Experimentally, Sn (I41/amd) has a bulk modulus of 52 GPa. We ran PBE+D3(BJ) on Sn [Fm-3m] and found that its incompressibility is 51 GPa.

In the lab, MgY (Pm-3m) shows a volume of 27.37 Å³/atom (diffraction). We ran DFT (LDA) on B2 MgY and found that its volume is 25 Å³/atom.